DFT results

Task: estimate the GGA-PBEsol result for Cs3NaAu2Sb2 (space group Pm).
Answer: average volume per atom 37.1 Å^3/atom

Q: What does r²SCAN give for Sn4C2TeSe (space group P-6m2) (at 6 GPa)?
A: The average volume per atom is 19.1 Å^3/atom.

Q: What does SevenNet-l3i5 (machine-learned potential) give for GeBi2Se4 (space group I-4m2)?
A: The average volume per atom is 28.2 Å^3/atom.

Q: What does r²SCAN give for Sb2O2Se (space group Immm) (at 1 GPa)?
A: The average volume per atom is 20.5 Å^3/atom.

Q: What does LDA give for SrSi2-type barium disilicide (at 3 GPa)?
A: The average volume per atom is 23.2 Å^3/atom.
As measured, BaSi2 (P-3m1) at ambient pressure has a volume of 25.20 Å³/atom (diffraction).

Q: What does GGA-PBEsol give for HoMn2 (space group Fd-3m)?
A: The average volume per atom is 14.5 Å^3/atom.

Q: What does PET-OMat-S (machine-learned potential) give for HfTiTa2Si8 (space group P2)?
A: The average volume per atom is 14.9 Å^3/atom.

Q: What does HSE give for rubidium dibromoiodide (space group R-3m) (+1.2% uniaxial strain along [0001])?
A: The average volume per atom is 55.6 Å^3/atom.

Q: What does SevenNet-0 (machine-learned potential) give for Sc2CdS4 (space group Fd-3m)?
A: The average volume per atom is 22.7 Å^3/atom.

Q: What does r²SCAN give for ordered LaPd2Ga0.5Al1.5 (space group P-4m2)?
A: The average volume per atom is 19.7 Å^3/atom.

Task: estimate the GGA-PBEsol result for SrScAg2Ga2 (space group P-3m1) (+1.5% uniaxial strain along [0001]).
Answer: average volume per atom 21.8 Å^3/atom

Task: estimate the GGA-PBEsol result for Ni2Pd4Cu3In3 (space group P3m1).
Answer: average volume per atom 14.4 Å^3/atom

Q: What does r²SCAN give for Ruddlesden–Popper Li2SrNb2O7 (space group I4/mmm) (-1% biaxial strain in the (001) plane)?
A: The average volume per atom is 11.7 Å^3/atom.
Measurements on unstrained Li2SrNb2O7 (I4/mmm) find a volume of 11.76 Å³/atom (diffraction).

Q: What does r2SCAN+rVV10 give for HfNbS3Te (space group P3m1) (-1.5% uniaxial strain along [1-100])?
A: The average volume per atom is 22.4 Å^3/atom.

Task: estimate the PET-OMat-S (machine-learned potential) result for NiAuCu3In (space group P3m1).
Answer: average volume per atom 14.2 Å^3/atom

Q: What does EAM (force field) give for NiCu5 (space group P2/m)?
A: The average volume per atom is 11.7 Å^3/atom.

Q: What does r²SCAN give for Be3Cd3SeTe5 (space group P3m1)?
A: The average volume per atom is 27.7 Å^3/atom.

Q: What does PET-OMAD-S (machine-learned potential) give for Ba3In2O6 (space group I4/mmm) (-0.75% uniaxial strain along [100])?
A: The average volume per atom is 17.1 Å^3/atom.
In experiments on unstrained Ba3In2O6 (I4/mmm), the volume is 17.29 Å³/atom (diffraction).

Q: What does r2SCAN+D3(BJ) give for ordered WS1.5Se0.5 (space group R3m) (-3.6% biaxial strain in the (0001) plane)?
A: The average volume per atom is 17.6 Å^3/atom.

Task: estimate the GGA-PBEsol result for ZrTiVN3 (space group P3m1).
Answer: average volume per atom 9.8 Å^3/atom

Q: What does PET-OMat-S (machine-learned potential) give for Sc3UCo6Ge2 (space group P3m1)?
A: The average volume per atom is 14.3 Å^3/atom.

Q: What does r²SCAN give for Au4Ge (space group I-42m)?
A: The average volume per atom is 19.0 Å^3/atom.

Q: What does HSE give for Sr2CaSe3 (space group Cmcm)?
A: The average volume per atom is 29.5 Å^3/atom.

Task: estimate the GGA-PBEsol result for Pb3ZnTe4 (space group P-43m).
Answer: average volume per atom 41.0 Å^3/atom

Task: estimate the rVV10 result for Mo2NbVSe8 (space group Pmm2).
Answer: average volume per atom 21.5 Å^3/atom

Q: What does PET-MAD-S 1.6 (machine-learned potential) give for Fr2TeCl6 (space group Fm-3m)?
A: The average volume per atom is 31.6 Å^3/atom.

Task: estimate the MACE-MPA-0 (machine-learned potential) result for Ca3CePd4 (space group P4/mmm).
Answer: average volume per atom 22.4 Å^3/atom

Task: estimate the r²SCAN result for SrScSb (space group I4/mmm).
Answer: average volume per atom 30.4 Å^3/atom

Task: estimate the PET-OMAD-S (machine-learned potential) result for 6H-silicon carbide (started as P63mc (form 1)).
Answer: average volume per atom 10.3 Å^3/atom
In experiments on it, the volume is 10.36 Å³/atom (6-layer polytype, diffraction).

Q: What does HSE give for CrV3P4 (space group Pm)?
A: The average volume per atom is 12.6 Å^3/atom.

Q: What does rev-vdW-DF2 give for SbGa3Se6 (space group P21/m)?
A: The average volume per atom is 25.1 Å^3/atom.

Task: estimate the LDA result for TaVSi2As2 (space group P4mm) (+2.4% biaxial strain in the (110) plane).
Answer: average volume per atom 15.2 Å^3/atom